Calculated properties

Calculations on Heusler Mn2VAl in Fm-3m, No. 225 with LAK yield a net spin moment of 1.10 μB per atom. In experiments on it, the saturation moment per atom is 0.485 μB (full Heusler, 5 K, magnetisation). Calculations on CoSb2O6 in P42/mnm with revTPSS yield a net spin moment of 0.34 μB per atom. Calculations on pyrite-type RhSe2 in Pa-3 with revTPSS yield a net spin moment of 0.00 μB per atom. With revPBE, we obtain for BaFeSi4O10 in P4/ncc a net spin moment of 0.25 μB per atom. Calculations on CdCl2-type cobaltous chloride with MS2 yield a net spin moment of 1.00 μB per atom. Calculations on Ti2Ga in P63/mmc with OFR2 yield a net spin moment of 0.00 μB per atom. With PBE0, we obtain for HfRh3 in Pm-3m, No. 221 a net spin moment of 0.00 μB per atom. With PBE+U, we obtain for spinel manganous ferrite in Fd-3m, No. 227 a net spin moment of 0.71 μB per atom. Experimentally, it has a saturation moment per atom of 0.65 μB (spinel). With revPBE+D3, we obtain for Sr3Cr2O8 in R-3m a net spin moment of 0.15 μB per atom. Measurements on Sr3Cr2O8 (monoclinic, orbitally ordered, C2/c) find a saturation moment per atom of 0.1515 μB (single crystal, in a saturating field, 1.5 K, pulsed high-field magnetisation). With rev-vdW-DF2, we obtain for caesium in Im-3m, No. 229 a net spin moment of 0.00 μB per atom. Calculations on tetragonal Nb5Ge3 with rev-vdW-DF2 yield a net spin moment of 0.00 μB per atom. With rev-vdW-DF2, we obtain for RbOs2O6 beta-pyrochlore a net spin moment of 0.00 μB per atom. With MS2, we obtain for lacunar spinel GaV4Se8 in F-43m, No. 216 a net spin moment of 0.38 μB per atom. Measurements on GaV4Se8 (rhombohedral lacunar spinel, R3m) find a saturation moment per atom of 0.06462 μB (single crystal, in a saturating field, SQUID magnetometry). Calculations on tetragonal FeTe in P4/nmm with AM05 (remark: in its own antiferromagnetic order) yield a net spin moment of 0.00 μB per atom. Calculations on spinel CuV2S4 with r²SCAN+D3 yield a net spin moment of 0.43 μB per atom. With PBEsol, we obtain for La4FeSb2Se10 in Pbcm, No. 57 (remark: in its own antiferromagnetic order) a net spin moment of 0.00 μB per atom. Calculations on Co2MnGe in Fm-3m with optB88-vdW yield a net spin moment of 1.25 μB per atom. When Co2MnGe (Fm-3m) is measured, the saturation moment per atom is 1.28 μB (L21, spontaneous magnetisation at 4.2 or 5 K). With SCAN, we obtain for FeB-type manganese monoboride a net spin moment of 1.03 μB per atom. When it is measured, the saturation moment per atom is 0.96 μB. Calculations on CeWO4Cl in Pc with r²SCAN+rVV10 (remark: in its own antiferromagnetic order) yield a net spin moment of 0.00 μB per atom. Calculations on FeSiO3 in Pbca with revPBE (remark: in its own antiferromagnetic order) yield a net spin moment of 0.00 μB per atom. Calculations on O'3-sodium nickel dioxide with BLYP (remark: in its own antiferromagnetic order) yield a net spin moment of 0.00 μB per atom. Calculations on CaTi2O4-type magnesium chromite with vdW-DF2 (remark: in its own antiferromagnetic order) yield a net spin moment of 0.00 μB per atom. With RPBE, we obtain for MgCu2-type GdAl2 a net spin moment of 2.47 μB per atom. In experiments on GdAl2 (Fd-3m), the saturation moment per atom is 2.37 μB (printed per Gd atom). With PBEsol, we obtain for CeCu2Si2 in I4/mmm, No. 139 a net spin moment of 0.00 μB per atom. With AM05, we obtain for TiAu2 in I4/mmm, No. 139 a net spin moment of 0.00 μB per atom. With LAK, we obtain for CeOs4P12 in Im-3 (remark: in its own antiferromagnetic order) a net spin moment of 0.00 μB per atom. Calculations on Th3P4-type La3Se4 with HSE06+D3 yield a net spin moment of 0.00 μB per atom. With revPBE+D3, we obtain for cubic CoSe2 in Pa-3 a net spin moment of 0.26 μB per atom. With LDA, we obtain for B20 iron monogermanide a net spin moment of 0.00 μB per atom. As measured, it has a saturation moment per atom of 0.5 μB (B20, bulk, field-saturated helimagnet). Calculations on GdIn3 in Pm-3m with B3LYP (remark: in its own antiferromagnetic order) yield a net spin moment of 0.00 μB per atom. With rVV10, we obtain for iron(III) selenite in P63/m, No. 176 (remark: in its own antiferromagnetic order) a net spin moment of 0.00 μB per atom. With HSEsol, we obtain for EuOs4Sb12 in Im-3 (remark: in its own antiferromagnetic order) a net spin moment of 0.00 μB per atom. In experiments on it, the saturation moment per atom is 0.353 μB (filled skutterudite, single crystal, printed per Eu).